With DFT (r2SCAN), we obtain for TiMoCr₂N₄ (Pmm2) (under an applied pressure of 4.5 GPa) a reflectance at 589 nm of 56.86 %, a refractive index at 589 nm of 2.681, an extinction coefficient at 589 nm of 3.362, a refractive index at 193 nm of 2.196 and an extinction coefficient at 193 nm of 1.783.
With DFT (PBEsol), we obtain for Ti₃Pb₅ (Pmmm) a density of 10.60 g/cm³, a mean distance to the nearest neighbour of 2.972 Å, a lattice constant a of 4.165 Å, a lattice constant b of 4.235 Å, a lattice constant c of 10.47 Å and a mean distance from the Pb site to its 12 nearest neighbours of 3.260 Å.
With DFT (PBEsol), we obtain for LiGaSTe (Cc) a static dielectric constant of 9.6.
With MS-PBEl, we obtain for Lu₃HfN₄ (Cmmm) a volume of 12.8 Å³/atom.
With SevenNet-l3i5 (machine-learned potential), we obtain for ScTi₂B₆ (P6/mmm) a bulk modulus of 220 GPa.
With DFT (r2SCAN), we obtain for MnPd5As (P4/mmm) (spins up-up-down) a net magnetic moment of 0.21 μB/atom.
Calculations on CoAgNi₄Al₈ (P2/m) with DFT (r2SCAN) yield a mean distance from the Ag site to its 14 nearest neighbours of 2.708 Å.
With HISS, we obtain for Ti₃Pd₂PtIn₃ (P6̄2m) (+3.6% strain applied along the [0001] axis) (remark: doubtful) a volume of 18.2 Å³/atom.
Calculations on RbInI4O12 (C2) (+0.5% biaxial strain in the (001) plane) with DFT (r2SCAN) yield a lattice constant a of 13.27 Å, a lattice constant b of 5.582 Å, a lattice constant c of 8.993 Å, a density of 4.791 g/cm³, a mean distance to the nearest neighbour of 1.885 Å and a shortest distance from O to its first shell of neighbours of 1.787 Å.
Calculations on In₆WO₁₂ (R3̄) with DFT (PBEsol) yield a volume of 12.4 Å³/atom. Experiment gives In6WO12 (R-3) a volume of 12.19 Å³/atom (diffraction).
With r²SCAN+D3(BJ), we obtain for Sc₂SSeTe (Pm) a mean distance from the Sc site to its 6 nearest neighbours of 2.736 Å.
Calculations on C₁₆H₁₂N₈Se₂ (P1̄) (under an applied pressure of 1.5 GPa) with mBJ (remark: doubtful) yield a mean electron effective mass of 6.29 m_e.
With SG4, we obtain for Zr₃Ti₂VPd₂ (C2) a volume of 17.4 Å³/atom.
Calculations on SbS (P3̄m1) ((0001) biaxial strain, ε = +1%) with rVV10 yield a volume of 26.6 Å³/atom.
With MS0, we obtain for AgAlSiS4 (I-4) a volume of 22.2 Å³/atom.
Calculations on In3Al2PSb4 (C2) (-3% biaxial strain in the (001) plane) with DFT (PBEsol) yield a hole mass (harmonic mean over directions) of 0.123 m_e, an energy relative to the unstrained cell of 16.36 meV/atom and a mean in-plane stress, positive in tension of -2.806 GPa.
With CAM-B3LYP, we obtain for PdSeBr (C2/m) a computed smallest direct gap of 5.091 eV.
With SevenNet-0 (machine-learned potential), we obtain for Zr₂PdMn₃Al₂ (P3m1) ((101̄0) biaxial strain, ε = +0.8%) an energy relative to the unstrained cell of 1.138 meV/atom and a mean in-plane stress, positive in tension of 1.383 GPa.
Calculations on Bi3S4 (R-3m) (+0.8% biaxial strain in the (0001) plane) with r²SCAN+D3(BJ) yield a volume of 26.3 Å³/atom.
Calculations on Pt₄Al₅Ge (Cmmm) (in the Ru₄Al₅Ge lattice) with DFT (r2SCAN) yield a mean distance to the nearest neighbour of 2.516 Å and a mean distance from the Pt site to its 14 nearest neighbours of 2.789 Å.
With rVV10, we obtain for Hf6CoSe2 (P-62m) (+1.6% uniaxial strain along [1-100]) a density of states within about 0.2 eV of the Fermi level of 0.570 states/eV per atom, an energy relative to the unstrained cell of 2.175 meV/atom and a uniaxial stress, positive in tension of 2.232 GPa.
With CHGNet 0.3.0 (machine-learned potential), we obtain for CuCo2IO6 (R3) a volume of 10.9 Å³/atom.
Calculations on ScZn2SbO6 (R3) with DFT (r2SCAN) yield a hole mass (harmonic mean over directions) of 3.371 m_e.
Calculations on Cr₃In (Pm3̄n) with DFT (PBEsol) (remark: doubtful: the cell is unstable against strain in DFT) yield a bulk modulus of 209 GPa.